First-principles data

## ThCr2Si2-type LaCo2Si2 in I4/mmm
GGA-PBEsol results
V/N: 15.6 Å^3/atom
measured: volume 16.27 Å³/atom (diffraction)